Within r2SCAN, RuSn2 (I4/mcm, no. 140) is found to have an atomic volume of 19.6 A^3/atom. In the lab, it shows a volume of 19.37 Å³/atom (diffraction).

Ba2Ca2SeSTe2 (P-1, no. 2) (periodic 2/2 multilayer) was studied in PBEsol, where its formation energy from the elements equals -1.87 eV per atom.